DFT results

We ran MGGAC on Sc2Si4O11 [P-1] and found that its calculated min. direct gap is 5.035 eV.

We ran GW (G0W0@HSE06) on B4BiAsSb2 [Amm2] (+1.6% biaxial strain in the (001) plane) and found that its calculated min. direct gap is 0.925 eV and its median energy of optical excitations is 5.233 eV.

We ran GW (G0W0@HSE06) on MgIn₂Se₂Te₂ [C2] (-3.6% biaxial strain in the (001) plane, other dimensions held) and found that its calculated min. direct gap is 2.225 eV.

When Cd₂Zn₂Se₃Te [C2] (-1% biaxial strain in the (001) plane) is calculated with evGW0@r²SCAN, the calculated min. direct gap is 1.864 eV.

When CoPSe [P21/c] (+1.2% biaxial strain in the (100) plane) is calculated with HSE06, the calculated min. direct gap is 1.518 eV, the total energy per atom referenced to zero strain is 4.537 meV/atom and the ⟨σ∥⟩ (tension positive) is 4.145 GPa.

When Cu₂CrSe₄ [P4̄2m] is calculated with M06-SX, the calculated min. direct gap is 1.129 eV.

Measurements on unstrained Ga2S3 (monoclinic, Cc) find a band gap of 3.05 eV (single crystal, 300 K, thermoreflectance). We ran HSE06 on Ga₂S₃ [Cm] (+1.6% uniaxial strain along [001], other dimensions held) and found that its calculated min. direct gap is 2.590 eV.

We ran TASK on C₁₈H₄Cl₄N₄S₄ [P1̄] (at 2 GPa) and found that its calculated min. direct gap is 1.495 eV.

We ran SG4 on C₇H₃ClN₂O₂ [P1̄] (-1.6% uniaxial strain along [010]) and found that its calculated min. direct gap is 2.746 eV.

We ran rev-vdW-DF2 on InSbS3 [Cmc21] (on the lattice of InSbSe3) and found that its calculated min. direct gap is 1.024 eV.

When C₃I₆ [P1̄] is calculated with rVV10, the calculated min. direct gap is 0.736 eV.

When SiO2 (P42/mnm) is measured, the optical gap is 8.75 eV (single crystal, 290 K, optical absorption threshold). We ran HSE06 on SiO₂ [Ama2] and found that its calculated min. direct gap is 7.557 eV and its median energy of optical excitations is 15.63 eV.

When S [P3₂21] (at 0.5 GPa) is calculated with GW (G0W0@PBE), the calculated min. direct gap is 3.640 eV.

We ran r²SCAN+rVV10 on Li₂Ba₇Sn₂P₁₂O₄₀ [P1̄] and found that its calculated min. direct gap is 4.652 eV.

We ran r²SCAN+D3(BJ) on thiourea (CH₄N₂S) phase VI (at 6 GPa) and found that its calculated min. direct gap is 3.275 eV.

When Sc₂Ge₂O₇ [Fd3̄m] (on the lattice of Sc2Ti2O7) is calculated with HSE06, the calculated min. direct gap is 5.336 eV.

When Rb₂CaH₄ [I4/mmm] is calculated with LDA, the calculated min. direct gap is 2.942 eV.

We ran GW (G0W0@HSE06) on LiIn5S4Se4 [P-42m] (+1% uniaxial strain along [110]) and found that its calculated min. direct gap is 2.471 eV.

We ran HSE06+D3 on C₆H₄BrNO [P2₁/c] (at 6 GPa) and found that its calculated min. direct gap is 3.790 eV and its hole conductivity effective mass (directional harmonic mean) is 2.685 m0.

We ran r²SCAN+rVV10 on C₁₂H₁₂N₂Se₂ [P1̄] (at 3 GPa) and found that its calculated min. direct gap is 2.002 eV.

We ran rev-vdW-DF2 on Ga5Al3Se7S [P3m1] (+1.5% shear strain between [11-20] and [0001]) and found that its calculated min. direct gap is 0.738 eV.

When Ga3AlP2As2 [Fmm2] (+1% biaxial strain in the (100) plane) is calculated with DD-r²SCANH, the calculated min. direct gap is 2.091 eV.

We ran HSE06+D3 on C₆H₆I₂N₂O [P1̄] and found that its calculated min. direct gap is 3.189 eV.

We ran HSE06 on CsGeTaS5 [P-1] (+3.6% biaxial strain in the (001) plane, other dimensions held) and found that its calculated min. direct gap is 2.059 eV.